Q: What does PBEsol give for the (11-20) surface of RuMo (space group R-3m) (8.3 Å film)?
A: The E_vac − EF is 4.01 eV.

Q: What does PBEsol give for the (110) surface of TiMoSi4 (space group F222) (4.0 Å film)?
A: The E_vac − EF is 4.35 eV.

Task: estimate the WC result for the (110) surface of LiPd2Sb (space group Fm-3m) (4.5 Å film).
Answer: E_vac − EF 3.82 eV

Task: estimate the PBEsol result for a (010)-oriented surface of orthorhombic TiAl2 (space group Cmmm) (12.1 Å thin film).
Answer: E_vac − EF 4.32 eV

Q: What does PBE give for Ge substituting for Sc (3-fold site) in a sheet of Sc2SeTe2 (12.5% Ge) (remark: doubtful)?
A: The E_vac − EF is 5.81 eV.

Task: estimate the PBE result for a (001)-oriented surface of cubic TiTe2 (space group Fd-3m) (10.8 Å thin film).
Answer: E_vac − EF 4.93 eV
Experimentally, TiTe2 (1T-CdI2 type, P-3m1) has a work function of 5.5 eV ((001) face, very-low-energy electron diffraction).

Task: estimate the PBE result for a (001)-oriented surface of FeSi-type OsSi (9.6 Å thin film).
Answer: E_vac − EF 4.89 eV

Task: estimate the AM05 result for tin substituting for gallium in a sheet of GaAlO3 (1 of 7 replaced) (remark: doubtful).
Answer: E_vac − EF 7.05 eV

Q: What does PBE give for a (0001)-oriented surface of hcp Al (9.4 Å thin film)?
A: The E_vac − EF is 4.03 eV.
When Al (fcc, Fm-3m) is measured, the work function is 4.2 eV (photoelectric).

Task: estimate the WC result for a (010)-oriented surface of orthorhombic W2MoSi6 (space group Immm) (7.9 Å thin film).
Answer: E_vac − EF 4.51 eV

Task: estimate the PBE+D3(BJ) result for a (10-10)-oriented surface of trigonal CuAl3 (space group P-3m1) (9.6 Å thin film).
Answer: E_vac − EF 4.27 eV

Q: What does LDA give for the (010) surface of FeAs2 (space group Pnnm) (11.7 Å film)?
A: The E_vac − EF is 5.20 eV.

Q: What does r2SCAN give for a (010)-oriented surface of orthorhombic TiNbMo2 (space group Imm2) (6.7 Å thin film)?
A: The E_vac − EF is 4.56 eV.

Q: What does PBE give for a (100)-oriented slab of VO2 (thickness ≈ 11 Å)?
A: The E_vac − EF is 5.74 eV.

Task: estimate the PBEsol result for the (101) surface of RhPb2 (space group I4/mcm) (4.4 Å film).
Answer: E_vac − EF 4.18 eV

Task: estimate the LDA result for a (111)-oriented surface of cubic NaTh3 (space group Pm-3m) (14.3 Å thin film).
Answer: E_vac − EF 3.65 eV

Task: estimate the PBE result for a (101)-oriented surface of tetragonal CoNiSi4 (space group P4/mmm) (12.3 Å thin film).
Answer: E_vac − EF 4.81 eV

Q: What does PBE give for a (100)-oriented surface of orthorhombic CoAuSi2 (space group Pmn21) (3.5 Å thin film)?
A: The E_vac − EF is 4.74 eV.

Q: What does AM05 give for the (010) surface of PdNiSi2 (space group Pmc21) (17.8 Å film)?
A: The E_vac − EF is 4.21 eV.

Task: estimate the vdW-DF-cx result for a (101)-oriented surface of tetragonal SrCo2As2 (space group I4/mmm) (7.5 Å thin film).
Answer: E_vac − EF 3.76 eV

Task: estimate the PBEsol result for a (100)-oriented surface of MoSi2-type Ti2Pd (space group I4/mmm) (6.2 Å thin film).
Answer: E_vac − EF 3.72 eV

Q: What does rVV10 give for the (0001) surface of Sn (space group P63/mmc) (23.0 Å film, hydrogen-capped)?
A: The E_vac − EF is 4.81 eV.

Task: estimate the r2SCAN+rVV10 result for a (001)-oriented surface of B20 NiSi (8.9 Å thin film).
Answer: E_vac − EF 4.86 eV
Experimentally, NiSi (Pnma) has a work function of 4.7 eV.

Task: estimate the PBE result for a (001)-oriented surface of orthorhombic Zr3VO8 (space group Immm) (3.4 Å thin film).
Answer: E_vac − EF 5.32 eV

Q: What does PBE give for a (100)-oriented surface of tetragonal Co2ZrSi2 (space group I4/mmm) (5.6 Å thin film)?
A: The E_vac − EF is 4.46 eV.

Q: What does r2SCAN give for a (110)-oriented surface of CsCl-type PdAl (12.9 Å thin film)?
A: The E_vac − EF is 4.82 eV.

Q: What does PW91 give for a (001)-oriented surface of tetragonal WGe2 (space group I4/mmm) (4.1 Å thin film)?
A: The E_vac − EF is 4.55 eV.

Task: estimate the PBE+rVV10L result for a (010)-oriented surface of orthorhombic Nb2AsP (space group Imm2) (6.9 Å thin film).
Answer: E_vac − EF 4.68 eV

Q: What does PBEsol give for the (001) surface of Au3Ag2 (space group Immm) (21.5 Å film)?
A: The E_vac − EF is 4.30 eV.

Task: estimate the HSE06 result for a (111) film of LaBi3 (about 9 Å thick) (remark: doubtful: this k-mesh is coarse for a metal).
Answer: E_vac − EF 3.85 eV

Task: estimate the PBE+SOC result for a (001) film of Au (about 12 Å thick).
Answer: E_vac − EF 4.80 eV

Task: estimate the LDA result for a two-dimensional (2D) nanosheet of β-MoTe2 (thickness 1 layer).
Answer: E_vac − EF 4.70 eV
As measured, MoTe2 (1T' (monoclinic), P21/m) has a work function of 4.5 eV (film, UPS).